hexagonal perovskite Ba5Nb4O15 was studied in HSE06, where its calculated widest gap near the Fermi level equals 4.257 eV and its calculated gap between filled and empty levels equals 4.257 eV. Measurements on Ba5Nb4O15 (P-3m1) find a band gap of 3.59 eV (powder, UV-vis diffuse reflectance). Within HSE06, CrPt5(110) surface (space group P4/mmm) (7.7-Å-thick slab) (remark: doubtful) is found to have a work function of 5.31 eV.